Calculated properties

- zinc blende BP [F-43m, no. 216]: r²SCAN a 4.532 Å, crystal density 2.982 g/cc, avg. NN distance r_NN 1.962 Å, minimum nearest-neighbour distance 1.962 Å; vs expt.: a = 4.538 Å (zinc blende, single crystal, 100 K, single-crystal XRD), density 2.9 g/cm³ (cubic, 298 K)
- NiIrSi2 [Pmn21], (100) surface, 3.4 Å film: r²SCAN density of states within about 0.2 eV of the Fermi energy 0.665 states/eV per atom
- Ba2ZrSnO6 [P4/mmm, no. 123]: DFT-LDA (remark: doubtful) directionally averaged hole effective mass (harmonic mean) 1.087 m_e
- CaV2As2(11-20) [P-3m1, no. 164], 5.9 Å thin film: PET-OMat-S (machine-learned potential) γ_surf 0.92 J m-2
- stishovite (SiO2) [P42/mnm], (100) surface, 8.5 Å film: DFT-LDA calculated energy gap 4.91 eV; vs expt.: bulk SiO2 (P42/mnm): optical gap 8.75 eV (single crystal, 290 K, optical absorption threshold)
- chalcopyrite NaPN2 [I-42d, no. 122], Si substitutional on P (SiP), sublattice concentration 1/8: GGA-PBEsol a 4.988 Å, lattice parameter c 7.080 Å, avg. dopant–NN distance (4 neighbors) 1.722 Å, ΔV/V (per-atom volumes) 1.860 %
- BaSrRuO4 [I4mm, no. 107]: DFT-LDA atomic volume 13.8 Å3/atom
- hafnon (HfSiO4), As substitutional on O (AsO), sublattice concentration 1/24: GGA-PBE lattice parameter c 6.132 Å, ⟨d_NN⟩ at the dopant site 2.140 Å, ΔV/V (per-atom volumes) 4.999 %
- CoAg [R-3m, no. 166]: GGA-PBEsol density of states within about 0.4 eV of the Fermi energy 1.126 states/eV per atom, degree of spin polarisation around E_F -73.22 %, largest atomic spin magnetic moment 1.772 μ_B
- YCI, Lu substitutional on Y (LuY) in a sheet, sublattice concentration 1/8: GGA-PBE work function φ 4.42 eV
- MgB2H8 [P42nm]: r²SCAN atomic volume 8.5 Å3/atom
- ScGaInAlO6 [Cm, no. 8]: r²SCAN (remark: doubtful: it includes the strain energy of another functional's geometry) ΔH_mix relative to Sc2InAlO6 (Cm) and Ga2InAlO6 (Cm) -48.80 meV per atom